Simulation summary

Cs2HgBr (Cmcm) / hybrid DFT (HSE06) (remark: doubtful: it includes the strain energy of another functional's geometry) / formation energy: -1.06 eV per atom
Na2YScSe4 (P2/m) / PET-OMAD-S (machine-learned potential) / formation energy: -1.65 eV per atom
AlNb2W5 (Pm) / hybrid DFT (HSE06) / formation energy: 0.00 eV per atom
NbNi3 (Pmmn) / hybrid DFT (HSE06) (remark: doubtful: it includes the strain energy of another functional's geometry) / formation energy: -0.23 eV per atom [experiment: formation enthalpy -130 kJ/mol (give or take 0.049, by calorimetry)]
RhNi3Si2 (Pmc21) / DFT (LDA) (remark: doubtful: it includes the strain energy of another functional's geometry) / formation energy: -0.69 eV per atom
Sc2RhGeSi (C2/m) / vdW-DF3-opt1 (remark: doubtful: it includes the strain energy of another functional's geometry) / formation energy: -1.03 eV per atom
Ta2MoS5Se (Cm) / rVV10 / formation energy: -1.02 eV per atom
Hf2Zr2S5Te3 (Pm), 2D slab, 1L / PET-MAD-S 1.6 (machine-learned potential) (remark: doubtful: it includes the strain energy of another functional's geometry) / formation energy: -1.51 eV per atom